Computed values

Crystal & Space group & Case & Method & Remark & Result & experimental value \\
\hline
Ni1 O1 & P4$_{2}$/mnm, tetragonal & - & GGA-PBE & - & density of states within about 0.2 eV of the Fermi level 0.911 states/eV per atom; spin polarisation near the Fermi level -54.50 %; largest spin moment on one atom 1.433 μB & Ni1 O1 (Fm-3m): ordered moment 2 μB (for Ni, bulk) \\
HfTiZr2O8 & P-1 & +3% biaxial strain in the (001) plane & GGA-PBEsol & - & volume 12.4 Å³/atom & - \\
Ge1 N2 Zn1 & R$\bar{3}$m, rhombohedral & ε$_{biax}$ = +1.5% in the (10$\bar{1}$0) plane & PET-OMAD-S (machine-learned potential) & - & lowest optical phonon at the zone centre (negative if imaginary) 38.47 cm⁻¹ & - \\
Pd1 Th2 & I4/mcm, tetragonal & - & r2SCAN meta-GGA & - & volume 26.6 Å³/atom & volume 26.48 Å³/atom (diffraction) \\
ordered Sn$_{0.5}$Si$_{0.5}$O$_{2}$ & Cmmm, orthorhombic & ε$_{biax}$ = +1.6% in the (001) plane & rigid-ion Morse (force field) & - & energy relative to the unstrained cell 7.566 meV/atom; mean in-plane stress, positive in tension 7.341 GPa & - \\
V2O3 & R-3m & - & GGA-PBEsol & - & lattice constant a 6.019 Å; lattice constant c 8.666 Å; density 2.746 g/cm³; mean distance to the nearest neighbour 1.761 Å; shortest distance from V to its first shell of neighbours 1.761 Å; longest distance from V to its first shell of neighbours 1.761 Å & V2O3 (corundum, R-3c): density 5.0216 g/cm³ (298 K, X-ray diffraction) \\
Ta1 Ti1 & Pm$\bar{3}$m, cubic & - & r2SCAN meta-GGA & - & calculated band gap 0.00 eV & - \\
Co7 Mg1 O8 & P3m1, trigonal & uniaxially strained by -0.75% along [0001] & MACE-MPA-0 (machine-learned potential) & not the ground state & energy relative to the unstrained cell 0.283 meV/atom; uniaxial stress, positive in tension -0.985 GPa & - \\
half-Heusler ZrCoBi & - & uniaxially strained by -1.5% along [001] & GGA-PBEsol & - & volume 19.1 Å³/atom & - \\
In3 Ni2 & P$\bar{3}$m1, trigonal & - & WC & - & volume 17.3 Å³/atom & volume 17.65 Å³/atom (diffraction) \\
BaZrO3 & I4/mcm & -1.5% uniaxial strain along [001] & GGA-PBEsol & - & lowest optical phonon at the zone centre (negative if imaginary) -65.41 cm⁻¹ & - \\
CsKBr2 & P-3m1 & - & GW (G0W0 from PBE) & - & calculated band gap 6.65 eV & - \\
LuIn2Al & P4/mmm & - & GGA-PBEsol & - & bulk modulus 70 GPa & - \\
In5PAs4 & R3m & - & GFN1-xTB (tight binding) & - & volume 27.8 Å³/atom & - \\
4H-GeC & P6$_{3}$mc, hexagonal & - & HSE06@PBE & - & calculated band gap 2.98 eV & - \\
Pt1 Si1 V1 & F$\bar{4}$3m, cubic & - & GGA-PBEsol & - & volume 15.9 Å³/atom & - \\
Ge2 Sb2 Se2 Te3 & Cm, monoclinic & - & TASK & doubtful: so small a gap may close between the k-points & calculated band gap 0.02 eV & - \\
Ba1 Li4 N2 & I4$_{1}$/amd, tetragonal & ε$_{biax}$ = +1% in the (110) plane & GGA-PBEsol & doubtful & hole mass (harmonic mean over directions) 2.073 m_e & - \\
Co2 Mo1 Nb1 Si2 & Pmn2$_{1}$, orthorhombic & - & GGA-PBE & - & density 7.728 g/cm³; mean distance to the nearest neighbour 2.377 Å; lattice constant a 3.613 Å; lattice constant b 6.163 Å; lattice constant c 7.004 Å; mean distance from the Nb site to its 11 nearest neighbours 2.726 Å & - \\
α-Zr & P63/mmc & - & GGA-PBEsol & - & density of states within about 0.2 eV of the Fermi level 1.020 states/eV per atom; shear modulus (Hill average) 31.69 GPa; Young's modulus (Hill average) 85.88 GPa; elastic constant C11 144.8 GPa; elastic constant C12 70.86 GPa; elastic constant C13 71.92 GPa & shear modulus 34.1 GPa (hcp), Young's modulus 90 GPa, C11 144 GPa (hexagonal, single crystal, 298 K), C12 72.8 GPa (single crystal, ultrasonic), C13 67 GPa (hexagonal, single crystal, 298 K) \\
monoclinic BaBiO$_{3}$ & C2/m, monoclinic & - & GGA-PBEsol & - & energy relative to the Fm-3m structure -23.53 meV/atom & - \\
Ni2Cu3Al2 & R3m & -3% biaxial strain in the (0001) plane & GGA-PBE & - & calculated band gap 0.00 eV & - \\
CsVMo2O8 & P-3m1 & +3% shear strain between [11-20] and [0001] & GGA-PBEsol & - & mean distance to the nearest neighbour 1.890 Å; shortest distance from V to its first shell of neighbours 1.940 Å; longest distance from V to its first shell of neighbours 1.954 Å & - \\
ordered In$_{0.5}$Ga$_{0.5}$S & - & 2D form & MS2 & - & formation energy -0.61 eV/atom & - \\